Al<sub>6</sub>P<sub>5</sub>As in P-4m2, #115, +1.6% uniaxial strain along [001], other dimensions held
functional: RS-DDH
theoretical smallest direct gap: 2.248 eV

Pt<sub>2</sub>PdZn<sub>4</sub> in I4/mmm, #139
functional: LDA
E<sub>form</sub>: -0.44 eV/atom

NbRh<sub>7</sub> in Fm-3m, #225
functional: HSE06
minimum optical phonon frequency ω<sub>min</sub> at the Γ point (imaginary modes negative): 110.3 cm⁻¹

HfNb<sub>3</sub>C<sub>4</sub> in Cmmm, #65
functional: PBEsol
density of electronic states g(E) within roughly 0.2 eV on either side of the Fermi level: 0.348 states/eV per atom
G<sub>Hill</sub>: 211.8 GPa
VRH-averaged elastic modulus E: 515.4 GPa
Poisson's ratio ν<sub>H</sub> in the Hill approximation: 0.217
longitudinal sound speed in the polycrystalline material: 7.937 km/s
v<sub>t</sub> (polycrystal): 4.773 km/s

elpasolite Cs2KInF6 in Fm-3m
functional: MACE-MPA-0 (machine-learned potential)
mean atomic volume: 21.1 Å^3/atom

Zr6C2B in P-31m, on the lattice of Zr6C2N
functional: PBEsol
basal-plane resistivity due to electron-phonon scattering at 300 K: 36.78 μΩ-cm
e-ph resistivity at 300 K (I ∥ c): 58.67 μΩ-cm
electron-phonon interaction constant lambda: 0.356
electron mean free path λ (300 K): 3.861 nm

MgZn2Cl6 in C2/m
functional: HSE06+D3(BJ)
mean atomic volume: 21.0 Å^3/atom

LaLu<sub>3</sub>O<sub>6</sub> in R3, #146, on the lattice of LaY3O6
functional: DSH
theoretical smallest direct gap: 6.853 eV

MoB<sub>3</sub> in R-3m, #166, +0.8% biaxial strain in the (0001) plane
functional: HSE06
mean atomic volume: 9.1 Å^3/atom

NbNi<sub>2</sub>Mg in P4/mmm, #123
functional: PBEsol
bulk modulus B<sub>0</sub>: 107 GPa

B1 PbSe, -1% biaxial strain in the (110) plane
functional: vdW-DF-cx
mean atomic volume: 29.0 Å^3/atom
experiment: unstrained PbSe (Fm-3m): volume 28.45 Å³/atom (120 K, diffraction)

Mg<sub>2</sub>Zn<sub>3</sub>Al in R-3m, #166, -1.6% biaxial strain in the (0001) plane
functional: AM05
theoretical band gap: 0.00 eV